Simulation summary

| Compound | Space group | System | Method | Remark | Result | measured |
|---|---|---|---|---|---|---|
| Li3Ti5Ir3Pt2Sn5 | I-4m2 | (105) surface | r2SCAN+rVV10 | may be polar | surface energy σ 1.89 J m-2 | - |
| Y17Ga6CmO36 | Cm | - | r2SCAN | - | V/N 13.3 A^3/atom | - |
| Ac4Be3O9 | Amm2, no. 38 | - | HSEsol | - | calculated band gap 4.68 eV | - |
| SbTeF7 | P1 | - | HSE06 | - | calculated band gap 5.25 eV | - |
| CdGa2Se4 | R3, no. 146 | - | r2SCAN+rVV10 | - | bulk modulus B 35 GPa | CdGa2Se4 (I-4): bulk modulus 41.5 GPa (experimental value quoted from Grzechnik et al.) |
| Fe2NiAl3 | P2/m, no. 10 | - | r2SCAN | - | enthalpy of formation -0.35 eV atom⁻¹ | - |
| Li3Ca8Co5Si8O32 | P-1, no. 2 | - | r2SCAN | - | calculated band gap 0.00 eV | - |
| Hf2ZrSi2 | P4/mbm, no. 127 | (301) facet | r2SCAN | - | surface energy σ 2.24 J m-2 | - |
| Zn31SnTe32 | P-43m, no. 215 | - | HSE06 | - | calculated band gap 1.21 eV | - |
| Hg8Cd7PdO16 | P-1, no. 2 | - | HSE06 | - | V/N 16.4 A^3/atom | - |
| SmRu2Si2 | I4/mmm | (001) surface, another cut | LDA | - | surface energy σ 1.78 J m-2 | - |
| Lu3BiS6 | C2/m | - | r2SCAN+rVV10 | - | crystal density 6.24 g/cm^3; ΔE vs. competing phases 102 meV per atom; energy of cohesion 5.24 eV atom⁻¹ | - |